Simulation summary

According to revPBE, α-KYbW₂O₈ has a magnetization M of 0.08 μB per atom.
According to hybrid DFT (HSE06), RhGa₃ (P4₂/mnm) has an atomic volume of 17.3 Å^3/atom. When RhGa3 (Cmc21) is measured, the volume is 15.56 Å³/atom (diffraction).
According to r²SCAN0, chalcopyrite ZnSnAs₂ has a Debye temperature TD of 299 K. When ZnSnAs2 (I-42d) is measured, the Debye temperature is 271 K (chalcopyrite).
According to DFT (PBEsol), Sr₂ZnSn₂OS₆ (P4̄2₁m) has an atomic volume of 24.2 Å^3/atom.